DFT results

As measured, CdO (rocksalt, Fm-3m) has a highest zone-centre phonon of 262 cm⁻¹ (infrared measurements). When wurtzite CdO (#186) is calculated with PBEsol (remark: without LO-TO splitting), the highest Γ-point phonon frequency is 436 cm⁻¹.